First-principles data

Mn2FeAl in Fm-3m / r²SCAN (remark: not the ground state) / magnetic moment 2.1 μB per atom
Fe3B2 (iron boride) in No. 127, at 6 GPa / GGA-PBEsol / volume 8 Å³ per atom
WMn2B4 (tungsten manganese boride) in No. 71, (010) in-plane biaxial strain of +4.5%, no out-of-plane cell relaxation / GGA-PBEsol / mean distance to the nearest neighbour 2.020 Å / shortest distance from W to its first shell of neighbours 2.391 Å / longest distance from W to its first shell of neighbours 2.487 Å
intermetallic YTiNi in No. 62 / SevenNet-l3i5 (machine-learned potential) (remark: doubtful: it relaxed to a cell whose proportions differ from the given one's by over 8%; without LO-TO splitting) / highest zone-center phonon 229 cm⁻¹
TaNbSi2 (tantalum niobium silicide) in No. 166 / GGA-PBEsol / formation energy -0.2 eV per atom
Co2C (cobalt carbide) in No. 58, uniaxial strain ∥ [001]: +1.6%, transverse dimensions constant / DFT-LDA / density of states within about 0.2 eV of the Fermi level 0.964 states/eV per atom
In6P3NSb2 in No. 156 / r²SCAN / density 5.359 g/cm³ / mean distance to the nearest neighbour 2.505 Å / lattice constant a 4.210 Å / lattice constant c 20.98 Å / mean distance from the N site to its 4 nearest neighbours 2.396 Å
Ga2Al3Sb5 (gallium aluminum antimonide) in No. 8 / HSE / calculated smallest direct gap 1.540 eV
LiSeO2F in P21/m / HSE / density 3.113 g/cm³ / mean distance to the nearest neighbour 1.742 Å / lattice constant a 3.787 Å / lattice constant b 5.908 Å / lattice constant c 6.767 Å / β of the conventional cell 105.3 °
intermetallic Zr3Sc3Rh4In6 in No. 38, at 4 GPa / r²SCAN / density of states within about 0.4 eV of the Fermi level 0.539 states/eV per atom
Fe6GaGe (iron gallium germanide) in No. 187, biaxially strained by -3% in the (0001) plane / PET-OMat-S (machine-learned potential) / energy relative to the unstrained cell 23.57 meV/atom / mean in-plane stress, positive in tension -10.16 GPa
CsRbCu2H4 (cesium rubidium copper hydride) in No. 216 / GGA-PBEsol / electron effective mass 0.23 electron masses
C6H16CoN10O8 in P-1, +3.6% biaxial strain in the (001) plane, other dimensions held / r2SCAN0 / largest spin moment on one atom 2.801 μB
Mg2Hg4SSe5 in P3m1 / r²SCAN / reflectance at 589 nm 24.27 % / refractive index at 589 nm 2.835 / extinction coefficient at 589 nm 0.515 / refractive index at 193 nm 2.361 / extinction coefficient at 193 nm 1.708
intermetallic MnAu6Li in No. 12, lattice fixed to that of MnAu6Zn / GGA-PBEsol / mean distance to the nearest neighbour 2.810 Å / mean distance from the Li site to its 12 nearest neighbours 2.841 Å
Sr3V2O8 (strontium vanadium oxide) in No. 166, under uniaxial strain of +0.75% in the [1-100] direction / GGA-PBEsol / calculated smallest direct gap 3.798 eV; vs measured: unstrained Sr3V2O8 (R-3m): optical gap = 3.75 eV (powder, diffuse reflectance edge)
LuSbO3 in No. 160 / optB88-vdW (remark: doubtful) / hole mass (harmonic mean over directions) 1.924 m_e
rock salt TlCl, biaxially strained by -2% in the (110) plane / HSE / calculated smallest direct gap 3.219 eV / energy relative to the unstrained cell 2.631 meV/atom / mean in-plane stress, positive in tension -0.572 GPa; vs measured: unstrained TlCl (CsCl structure, Pm-3m): smallest direct gap = 3.41 eV (4.2 K, X6+ to X6-)
ScInSe2O8 in P-3m1 / r²SCAN / formation energy -1.4 eV per atom
FeCd3Ge2O8 in No. 26 / PBE+U / magnetic moment 0.3 μB per atom
CoTi2S4 (cobalt titanium sulfide) in No. 12 / BEEF-vdW / density of states within about 0.2 eV of the Fermi level 0.647 states/eV per atom
intermetallic HfMnIr in No. 74 / GGA-PBEsol / volume 15 Å³ per atom
C26H18Se2 in No. 2 / HSE06+D3(BJ) / calculated smallest direct gap 2.687 eV
intermetallic TiCo5 in No. 8, biaxially strained by +0.75% in the (010) plane / GGA-PBEsol / density of states within about 0.2 eV of the Fermi level 0.962 states/eV per atom / spin polarisation near the Fermi level -28.18 % / largest spin moment on one atom 1.292 μB / energy relative to the unstrained cell 1.191 meV/atom / mean in-plane stress, positive in tension 2.410 GPa
intermetallic FeNi5 in No. 65 / GGA-PBEsol / density 9.200 g/cm³ / mean distance to the nearest neighbour 2.443 Å / lattice constant a 3.482 Å / lattice constant b 10.38 Å / lattice constant c 3.490 Å / mean distance from the Ni site to its 12 nearest neighbours 2.459 Å
Ag2MnGaSe4 (silver manganese gallium selenide) in No. 40 / r²SCAN (remark: doubtful: it includes the strain energy of another functional's geometry) / formation energy -0.5 eV per atom
SnGeSSe3 in No. 156 / HSE06+D3 / calculated smallest direct gap 1.077 eV
intermetallic Ca2Ag2PbSn3 in No. 8, at 0.5 GPa / PBEsol+D3(BJ) / density of states within about 0.2 eV of the Fermi level 0.327 states/eV per atom
AgZnIn2 in R-3m / PET-OMAD-S (machine-learned potential) / bulk modulus 62 GPa
KYNi6O8 in R-3 / r²SCAN / magnetic moment 0.0 μB per atom
intermetallic TiNi4Al5 in No. 123, biaxially strained by +1% in the (001) plane / r²SCAN / density of states within about 0.2 eV of the Fermi level 0.467 states/eV per atom / energy relative to the unstrained cell 1.671 meV/atom / mean in-plane stress, positive in tension 2.220 GPa
C7H7Cl2CuN7 in P-1, at 1.5 GPa / HSE06+D3(BJ) / calculated band gap 2.6 eV